Computed values

orthorhombic Zn₃HgCdSe₅ (space group Imm2, no. 44), +1% (001) biaxial strain; Stillinger-Weber (force field); volume: 25.0 Å³/atom
tetragonal C₁₂H₃₆Br₂P₄Tc (space group I-42m, no. 121), pressure: 1 GPa; rVV10; volume: 9.0 Å³/atom
tetragonal Na₂I₃BrF₂ (space group I4mm, no. 107); PBEsol; volume: 28.0 Å³/atom
triclinic C₁₄H₁₂N₂S₄ (space group P-1, no. 2); rVV10; volume: 11.0 Å³/atom
cotunnite-type CaH2 (space group Pnma); MACE-MPA-0 (machine-learned potential); volume: 12.0 Å³/atom; vs expt.: volume 11.98 Å³/atom (diffraction)
Ti2IrCo (space group R-3m); PBEsol; volume: 13.8 Å³/atom
Hf5ZrMnMg5 (space group Imm2); r2SCAN; volume: 20.4 Å³/atom
trigonal IrLaSbO₆ (space group P312, no. 149); MACE-MPA-0 (machine-learned potential); volume: 14.2 Å³/atom
cubic rubidium tetrathioarsenate (space group I-43m, no. 217); HSE06; volume: 32.6 Å³/atom
tetragonal CrTi₄N₄ (space group I4/m, no. 87), +3.6% (001) biaxial strain; HSE06; volume: 10.8 Å³/atom
AgCu2AsSe4 (space group I-42m); SG4; volume: 22.2 Å³/atom
orthorhombic RhTi₃ (space group Cmcm, no. 63); r2SCAN; volume: 15.6 Å³/atom
trigonal Ag₃Pt₆Ru (space group P3m1, no. 156); MACE-MPA-0 (machine-learned potential); volume: 16.0 Å³/atom
trigonal Cd₂SSe (space group P3m1, no. 156); SevenNet-l3i5 (machine-learned potential); volume: 28.1 Å³/atom
trigonal GaIn₅As₆ (space group P3m1, no. 156); PBEsol; volume: 27.3 Å³/atom
monoclinic VHfTa₂C₃ (space group Cm, no. 8); r2SCAN; volume: 12.3 Å³/atom
tetragonal NiPd₂Fe₄Mn (space group P4/mmm, no. 123); PBEsol; volume: 12.4 Å³/atom
trigonal Al₂TeSe (space group P-3m1, no. 164); rev-vdW-DF2; volume: 28.3 Å³/atom
trigonal AuAgCe₂Si₂ (space group P3m1, no. 156), -4.5% uniaxial deformation along [1-100]; PET-OMat-S (machine-learned potential) (remark: doubtful); volume: 21.9 Å³/atom
trigonal MoVSiC₃ (space group P3m1, no. 156); PBEsol; volume: 11.4 Å³/atom
cubic SnCuPd₂ (space group Fm-3m, no. 225), pressure: 4 GPa; optPBE-vdW; volume: 15.6 Å³/atom
tetragonal arsenic dioxide (space group I4₁/amd, no. 141); PBEsol; volume: 12.3 Å³/atom; vs expt.: AsO2 (Pnma): volume 13.63 Å³/atom (diffraction)
orthorhombic MgHf₂C (space group Cmcm, no. 63); PBEsol; volume: 17.3 Å³/atom
tetragonal Pt₂Ge₂SSe₃ (space group I4/mmm, no. 139), pressure: 4 GPa; PET-OMat-S (machine-learned potential); volume: 18.4 Å³/atom